According to rev-vdW-DF2, Ag7PbP3S12 [No. 14] has a volume of 21.5 Å³/atom. Experiment gives it a volume of 21.37 Å³/atom (293 K, diffraction). According to r2SCAN meta-GGA, Tl2Hg3Se4 [No. 15] has a volume of 29.3 Å³/atom. In the lab, it shows a volume of 27.26 Å³/atom (293 K, diffraction).